Simulation summary

BaNiF4 [Cmc21] | r²SCAN+U | calculated electronic band gap 5.00 eV
Mg2CdZnS4 [Pmn21] | HSE06 | calculated electronic band gap 3.59 eV
Y2Se5 [Cmcm] | HSE06 | calculated electronic band gap 0.00 eV
KCuHfSe3 [Cmcm] | r²SCAN | calculated electronic band gap 0.64 eV; vs experiment: KCuHfSe3 (P21/m): band gap = 1.3 eV (powder, diffuse reflectance)
α-GaN | HSE06 | calculated electronic band gap 3.21 eV; vs experiment: band gap = 3.4 eV (2H)
CuIn5Te8 [C2] | HSE06 | calculated electronic band gap 0.97 eV; vs experiment: CuIn5Te8 (alloy, I-42m): band gap = 0.94 eV (UV-vis absorption)
LaPdSbO6 [P312] | r²SCAN | calculated electronic band gap 2.22 eV
LuSnSbO6 [P312] | HSE06 | calculated electronic band gap 4.84 eV